Calculated properties

HgAg2GeSe2Te2 (P1), P1 order with 67% unlike pairs by r2SCAN (remark: doubtful: it includes the strain energy of another functional's geometry) => energy relative to the C2 order -2.923 meV/atom
MgPb2Si2O7 (P-421m) by r2SCAN => volume 14.3 Å³/atom
AlGa2PAs2 (Imm2), -1% biaxial strain in the (010) plane by GW (G₀W₀@PBEsol) => calculated band gap 1.78 eV
MgPdCs2Br6 (I4/mmm) by HSE06 => energy of formation -1.44 eV/atom
Ag2GeS2Te (Imm2) by PBE0-1/3 => calculated smallest direct gap 2.238 eV
ZrTi2C (P63/mmc) by PBEsol => density of states within about 0.2 eV of the Fermi level 0.692 states/eV per atom
AuZn (P4/mmm), on the lattice of TaAu by WC => calculated band gap 0.00 eV; vs lab value: unstrained AuZn (CsCl type, Pm-3m): band gap = 0 eV (a metal, no gap)
Ta2OsIr2NiZn2 (C2) by r2SCAN => density of states within about 0.4 eV of the Fermi level 0.399 states/eV per atom
PbIn2Cl2Br2 (C2/m) by MS1 => calculated band gap 1.90 eV
HfNi2Al5 (I4/mmm), -4.5% biaxial strain in the (001) plane, other dimensions held by PBEsol => density of states within about 0.2 eV of the Fermi level 0.253 states/eV per atom, energy relative to the unstrained cell 63.76 meV/atom, mean in-plane stress, positive in tension -17.65 GPa
ordered In0.2Ga0.8Sb (Imm2) by revM06 => calculated band gap 1.71 eV
Co4Pt7 (P-1) by PBEsol (remark: doubtful: the average over energy may be far from the value at the Fermi level itself, and can even change the other way) => density of states within about 0.4 eV of the Fermi level 1.173 states/eV per atom
L12 Fe3Ge by PBEsol+SOC => density of states within about 0.2 eV of the Fermi level 0.773 states/eV per atom, largest spin moment on one atom 2.106 μB, largest orbital moment on one atom, in size 0.059 μB; vs lab value: ordered moment = 2.2 μB (for Fe, magnetization and Mossbauer spectroscopy)
Ga5N3P2 (R3m), +1.5% biaxial strain in the (0001) plane by SevenNet-l3i5 (machine-learned potential) => volume 15.4 Å³/atom
NiLaO6I (P312) by r2SCAN => calculated band gap 2.33 eV
CaRbH3 (Pm-3m) by AK13 => hole mass (harmonic mean over directions) 2.284 m_e